Calculated properties

Sr3Ag9Zn2 [Immm] by PET-OMAD-S (machine-learned potential) → E_f -0.17 eV atom⁻¹
Hf4NbC5 [C2/m], neutral Hf vacancy (site 2 of 2), 30-atom cell, from the pure elements by r2SCAN+SOC (remark: doubtful: it includes the strain energy of another functional's geometry) → defect formation enthalpy ΔHf 8.38 eV
monoclinic AlBrI₂ [Cm], neutral Br vacancy, 36-atom supercell by HSE06+D3 → calculated widest DOS gap near the Fermi level EF 1.873 eV, calculated energy of the lowest unoccupied state relative to the highest occupied state 1.873 eV, total spin magnetic moment of the cell 1 μ_B, maximum local spin moment 0.228 μ_B
BaSr₈Ca₄, (100) film, roughly 7 angstroms thick, using the ordered phase's crystallographic axes, outermost calcium atoms replaced by sodium by BLYP → work function 1.16 eV
tetragonal RbSn₂Cl₅ [I4/mcm], Ga replacing Sn, doped with 12.5% gallium by DFT-PBEsol → calculated widest DOS gap near the Fermi level EF 1.758 eV, calculated energy of the lowest unoccupied state relative to the highest occupied state 0.518 eV
rhombohedral Sc₂PSe [R3̄m] by DFT-HSE06 → calculated bandgap 0.00 eV
tetragonal Ag₄CuIn [P4/mmm], neutral Ag vacancy (12-fold site), 24-site supercell, all Δμ = 0 relative to the elemental phases by DFT (LDA) (remark: doubtful: it includes the strain energy of another functional's geometry) → defect formation enthalpy ΔHf 0.80 eV
hexagonal Hf₄C₃Ge [P6₃/mmc], neutral C vacancy (site 1 of 2), 48-site supercell, all Δμ = 0 relative to the elemental phases by r2SCAN-L (remark: doubtful: it includes the strain energy of another functional's geometry) → defect formation enthalpy ΔHf 2.47 eV
Ag3ZnIn8, (111) film, about 11 Å thick, with Ga for the outermost In by DFT-PBEsol → average distance from each atom to its closest neighbor 2.768 Å, vertical distance between the top and bottom atoms 8.643 Å, distance from a substituted site to the nearest host atom in the film 2.683 Å
tetragonal strontium orthostannate (Sr₂SnO₄) [P4₂/ncm], Pd replacing Sn, 1/4 substitution by MACE-MPA-0 (machine-learned potential) → ΔE_sub 4.37 eV
trigonal Fr₂ThI₆(101̄0) slab [P3̄m1], film 14.5 angstroms in thickness by PET-MAD-S 1.6+D3(BJ) (machine-learned potential) → E_surf 0.15 J/m^2
rhombohedral Ba₂LaRuO₆ [R3̄], Br replacing O, 1/18 substitution by MACE-MPA-0 (machine-learned potential) (remark: not the ground state; doubtful) → ΔE_sub 2.21 eV
orthorhombic tantalum monoboride (TaB) [Cmcm] by DFT-r2SCAN → lattice parameter along the a axis 3.282 Å, lattice constant b 8.699 Å, unit cell dimension c 3.155 Å [experiment: a = 3.28, b = 8.67, c = 3.15 Å (polycrystal, X-ray diffraction, on the paper's own axes)]
cubic BAs [F-43m] by DFT-HSE06 → calculated widest DOS gap near the Fermi level EF 1.833 eV, calculated energy of the lowest unoccupied state relative to the highest occupied state 1.833 eV [experiment: band gap 1.82 eV (zincblende)]
Li2ScMnSe4 [P2/m], neutral Sc vacancy, 32-atom cell by DFT-r2SCAN → electronic density of states near the Fermi level (within about 0.4 eV) 0.376 states/eV per atom, spin polarization around the Fermi energy 57.19 %, total spin magnetic moment of the cell 13.09 μ_B, maximum local spin moment 3.810 μ_B
rhombohedral ordered Hf₀.₅Zr₀.₅Ge [R3̄m], neutral Ge vacancy, 52-atom supercell by DFT-r2SCAN → electronic density of states near the Fermi level (within about 0.4 eV) 0.249 states/eV per atom